With r2SCAN+rVV10, we obtain for ordered Sn$_{0.5}$Ge$_{0.5}$O (space group Pc, monoclinic) ((010) biaxial strain, ε = +0.5%) a cell parameter a of 4.917 Å, a length of lattice vector b of 5.443 Å, a c of 5.183 Å, a calculated density of 5.348 g/cm3, a mean nearest-neighbour distance of 1.962 Å and a minimum first-shell distance around Ge of 1.887 Å.

With r²SCAN, we obtain for V3Se (space group I-42m) (+3% uniaxial strain along [001]) a cell parameter a of 9.499 Å, a c of 4.879 Å, a calculated density of 6.994 g/cm3, a mean nearest-neighbour distance of 2.430 Å, a minimum first-shell distance around Se of 2.468 Å and a distance from Se to its farthest first-shell neighbor of 2.507 Å.

With r²SCAN, we obtain for CaCu$_{6}$As$_{2}$ (space group P4/mmm, tetragonal) a cell parameter a of 4.022 Å, a c of 8.492 Å, a calculated density of 6.904 g/cm3, a mean nearest-neighbour distance of 2.509 Å, a minimum first-shell distance around As of 2.400 Å and a distance from As to its farthest first-shell neighbor of 2.400 Å.

Calculations on ZrCoNiZn (space group F222, orthorhombic) with r²SCAN yield a cell parameter a of 5.761 Å, a length of lattice vector b of 5.763 Å, a c of 6.560 Å, a calculated density of 8.362 g/cm3, a mean nearest-neighbour distance of 2.615 Å and a minimum first-shell distance around Co of 2.615 Å.

Calculations on PdAg2F5 (space group C2/m) with PBEsol yield a cell parameter a of 6.669 Å, a length of lattice vector b of 9.964 Å, a c of 4.172 Å, a calculated density of 6.139 g/cm3, a mean nearest-neighbour distance of 2.073 Å and a lattice parameter β (conventional cell) of 125.5 deg.

With PBEsol, we obtain for RhCo$_{4}$Ga$_{5}$ (space group P4/mmm, tetragonal) a cell parameter a of 2.888 Å, a c of 14.23 Å, a calculated density of 9.620 g/cm3, a mean nearest-neighbour distance of 2.475 Å, a minimum first-shell distance around Ga of 2.460 Å and a distance from Ga to its farthest first-shell neighbor of 3.130 Å.

Calculations on SnSi3C2Ge2 (space group Cm) with r²SCAN yield a cell parameter a of 11.30 Å, a length of lattice vector b of 3.173 Å, a c of 7.245 Å, a calculated density of 4.810 g/cm3, a mean nearest-neighbour distance of 2.077 Å and a lattice parameter β (conventional cell) of 98.29 deg.

Experiment gives RuO4 (monoclinic, C2/c) at ambient pressure a density of 3.29 g/cm³ (298 K). Calculations on RuO4 (space group C2/c) (at 1.5 GPa) with HSE06+D3 yield a cell parameter a of 9.103 Å, a length of lattice vector b of 4.343 Å, a c of 8.327 Å, a calculated density of 3.729 g/cm3 and a mean nearest-neighbour distance of 1.669 Å.

Calculations on HfZr$_{3}$STe$_{7}$ (space group P3m1, trigonal) ((0001) biaxial strain, ε = -0.8%) with r2SCAN+D3(BJ) yield a cell parameter a of 3.906 Å, a c of 26.71 Å, a calculated density of 6.482 g/cm3, a mean nearest-neighbour distance of 2.834 Å, a minimum first-shell distance around Hf of 2.866 Å and a distance from Hf to its farthest first-shell neighbor of 2.866 Å.

With r²SCAN, we obtain for Cu5Sn (space group R32) a cell parameter a of 4.598 Å, a c of 12.95 Å, a calculated density of 9.167 g/cm3, a mean nearest-neighbour distance of 2.606 Å, a minimum first-shell distance around Cu of 2.571 Å and a distance from Cu to its farthest first-shell neighbor of 2.698 Å.

With HSE06+D3, we obtain for Sn$_{6}$H$_{16}$O$_{4}$P$_{2}$ (space group P$\bar{1}$, triclinic) a cell parameter a of 5.716 Å, a length of lattice vector b of 7.525 Å, a c of 11.35 Å, a calculated density of 3.109 g/cm3, a mean nearest-neighbour distance of 1.557 Å and a minimum first-shell distance around Sn of 1.696 Å.

Experimentally, BaAs3 (C2/m) has a = 10.162 Å (quoted crystal data, on the paper's own axes). Calculations on BaAs$_{3}$ (space group C2/m, monoclinic) (-2% strain applied along the [001] axis) with r²SCAN yield a cell parameter a of 10.26 Å, a length of lattice vector b of 7.872 Å, a c of 5.976 Å, a calculated density of 5.415 g/cm3, a mean nearest-neighbour distance of 2.660 Å and a minimum first-shell distance around Ba of 3.272 Å.

In experiments on unstrained Si (Si(IV), hexagonal hP4, P63/mmc), a = 3.8, c = 6.28 Å (293 K, metastable phase). In experiments on unstrained Si (cubic, Fd-3m), the density is 2.33 g/cm³ (298 K). With r²SCAN, we obtain for hexagonal diamond Si (space group P6$_{3}$/mmc, hexagonal) ((11$\bar{2}$0) biaxial strain, ε = -1.2%) a cell parameter a of 3.803 Å, a c of 6.266 Å, a calculated density of 2.356 g/cm3, a mean nearest-neighbour distance of 2.333 Å, a minimum first-shell distance around Si of 2.333 Å and a distance from Si to its farthest first-shell neighbor of 2.349 Å.

Calculations on MgLa2Co2 (space group Cmmm) (spins ferromagnetic) with PBEsol yield a cell parameter a of 3.927 Å, a length of lattice vector b of 14.39 Å, a c of 4.038 Å, a calculated density of 6.114 g/cm3 and a mean nearest-neighbour distance of 2.681 Å.

With r2SCAN+rVV10, we obtain for ordered MoS$_{0.5}$Se$_{1.5}$ (space group Cm, monoclinic) (P = 0.5 GPa) a cell parameter a of 11.76 Å, a length of lattice vector b of 6.513 Å, a c of 8.633 Å, a calculated density of 6.211 g/cm3, a mean nearest-neighbour distance of 2.481 Å and a minimum first-shell distance around Se of 2.490 Å.

Calculations on ordered LaCuAl₀.₅In₀.₅Ga₂ (space group Pmm2, No. 25) ((100) biaxial strain, ε = +0.75%) with r²SCAN yield a cell parameter a of 4.279 Å, a length of lattice vector b of 4.347 Å, a c of 10.81 Å, a calculated density of 6.821 g/cm3, a mean nearest-neighbour distance of 2.615 Å and a minimum first-shell distance around Ga of 2.413 Å.

With HSE06+D3, we obtain for C$_{3}$BrN (space group P2$_{1}$/m, monoclinic) (P = 2 GPa) a cell parameter a of 4.946 Å, a length of lattice vector b of 5.900 Å, a c of 5.922 Å, a calculated density of 2.522 g/cm3, a mean nearest-neighbour distance of 1.298 Å and a minimum first-shell distance around C of 1.159 Å.

With HSE06, we obtain for SrZrN2 (space group I-42d) a cell parameter a of 5.792 Å, a c of 8.504 Å, a calculated density of 4.817 g/cm3, a mean nearest-neighbour distance of 2.201 Å, a minimum first-shell distance around Sr of 2.586 Å and a distance from Sr to its farthest first-shell neighbor of 2.586 Å.

With HSE06, we obtain for KAg3ZrSe2S2 (space group Cmm2) (+1% biaxial strain in the (001) plane) a cell parameter a of 8.777 Å, a length of lattice vector b of 9.488 Å, a c of 6.326 Å, a calculated density of 4.261 g/cm3, a mean nearest-neighbour distance of 2.583 Å and a minimum first-shell distance around Se of 2.540 Å.

With HSE06, we obtain for Pb$_{3}$SnS$_{2}$Se$_{2}$ (space group Pmm2, orthorhombic) a cell parameter a of 4.250 Å, a length of lattice vector b of 6.049 Å, a c of 8.598 Å, a calculated density of 7.230 g/cm3, a mean nearest-neighbour distance of 2.928 Å and a minimum first-shell distance around Pb of 2.944 Å.

With PBEsol, we obtain for Ru3Ni (space group P63/mmc) (at 8 GPa) a cell parameter a of 5.238 Å, a c of 4.154 Å, a calculated density of 12.18 g/cm3, a mean nearest-neighbour distance of 2.548 Å and an average Ru-site bond length (12 nearest neighbors) of 2.598 Å.

Calculations on TiMo$_{2}$Pt$_{2}$Al$_{4}$ (space group C222, orthorhombic) (P = 4 GPa) with r²SCAN yield a cell parameter a of 4.703 Å, a length of lattice vector b of 8.357 Å, a c of 6.859 Å, a calculated density of 9.091 g/cm3, a mean nearest-neighbour distance of 2.626 Å and an average Ti-site bond length (10 nearest neighbors) of 2.741 Å.

Calculations on Pb$_{4}$Mg$_{2}$Se$_{5}$Te (space group P$\bar{3}$m1, trigonal) ((11$\bar{2}$0) biaxial strain, ε = -1.2%) with HSE06 yield a cell parameter a of 4.217 Å, a c of 20.76 Å, a calculated density of 7.191 g/cm3, a mean nearest-neighbour distance of 2.934 Å, a minimum first-shell distance around Se of 2.771 Å and a distance from Se to its farthest first-shell neighbor of 3.080 Å.

With r2SCAN+D3(BJ), we obtain for Bi2AsSe2 (space group C2/m) (at 4 GPa) a cell parameter a of 10.82 Å, a length of lattice vector b of 4.075 Å, a c of 12.54 Å, a calculated density of 8.502 g/cm3, a mean nearest-neighbour distance of 2.649 Å and a minimum first-shell distance around Bi of 2.663 Å.

As measured, SnBr4 (P21/c) at ambient pressure has a density of 3.7 g/cm³ (298 K). Calculations on SnBr$_{4}$ (space group C2/c, monoclinic) (P = 8 GPa) with HSE06+D3 yield a cell parameter a of 11.52 Å, a length of lattice vector b of 5.040 Å, a c of 10.07 Å, a calculated density of 5.553 g/cm3, a mean nearest-neighbour distance of 2.418 Å and an average Sn-site bond length (4 nearest neighbors) of 2.418 Å.

Calculations on ZnIn$_{2}$GeO$_{6}$ (space group R3, rhombohedral) (-2.4% strain applied along the [0001] axis) with HSE06 yield a cell parameter a of 5.295 Å, a c of 13.66 Å, a calculated density of 6.962 g/cm3, a mean nearest-neighbour distance of 1.958 Å, a minimum first-shell distance around In of 2.106 Å and a distance from In to its farthest first-shell neighbor of 2.243 Å.

Calculations on Zr2CoNi3Ge3 (space group Amm2) with r²SCAN yield a cell parameter a of 3.928 Å, a length of lattice vector b of 9.989 Å, a c of 6.494 Å, a calculated density of 8.281 g/cm3, a mean nearest-neighbour distance of 2.469 Å and a minimum first-shell distance around Ni of 2.365 Å.

Experimentally, unstrained TaCo3 (α, Cu3Au type, Pm-3m) has a density of 12.25 g/cm³ (X-ray density, metastable phase, X-ray diffraction). Experimentally, unstrained TaCo3 (Pm-3m) has a = 3.67 Å (diffraction). With r²SCAN, we obtain for L12 TaCo$_{3}$ (space group Pm$\bar{3}$m, cubic) (+3% strain applied along the [111] axis) a cell parameter a of 3.625 Å, a calculated density of 12.48 g/cm3, a mean nearest-neighbour distance of 2.532 Å, a minimum first-shell distance around Ta of 2.532 Å, a distance from Ta to its farthest first-shell neighbor of 2.594 Å and an average Poisson strain of -0.587 %.

Calculations on SrNiAl$_{2}$ (space group Cmcm, orthorhombic) with r²SCAN yield a cell parameter a of 4.103 Å, a length of lattice vector b of 11.37 Å, a c of 7.151 Å, a calculated density of 3.988 g/cm3 and a mean nearest-neighbour distance of 2.603 Å.

Calculations on Te₂SeSO₈ (space group Cm) (uniaxial strain ε = -1.6% along [100]) with HSE06 yield a cell parameter a of 12.94 Å, a length of lattice vector b of 6.641 Å, a c of 4.517 Å, a calculated density of 4.446 g/cm3, a mean nearest-neighbour distance of 1.703 Å and a minimum first-shell distance around O of 1.504 Å.

With r²SCAN, we obtain for Y$_{2}$NiGe$_{3}$ (space group P6/mmm, hexagonal) ((11$\bar{2}$0) biaxial strain, ε = -3%) a cell parameter a of 8.007 Å, a c of 3.958 Å, a calculated density of 6.713 g/cm3, a mean nearest-neighbour distance of 2.501 Å, a minimum first-shell distance around Y of 2.980 Å and a distance from Y to its farthest first-shell neighbor of 3.155 Å.

Calculations on Ge$_{7}$Si$_{4}$C$_{3}$ (space group R3m, rhombohedral) ((0001) biaxial strain, ε = +2.4%) with r²SCAN yield a cell parameter a of 3.728 Å, a c of 62.43 Å, a calculated density of 4.353 g/cm3, a mean nearest-neighbour distance of 2.144 Å, a minimum first-shell distance around Si of 1.884 Å and a distance from Si to its farthest first-shell neighbor of 2.398 Å.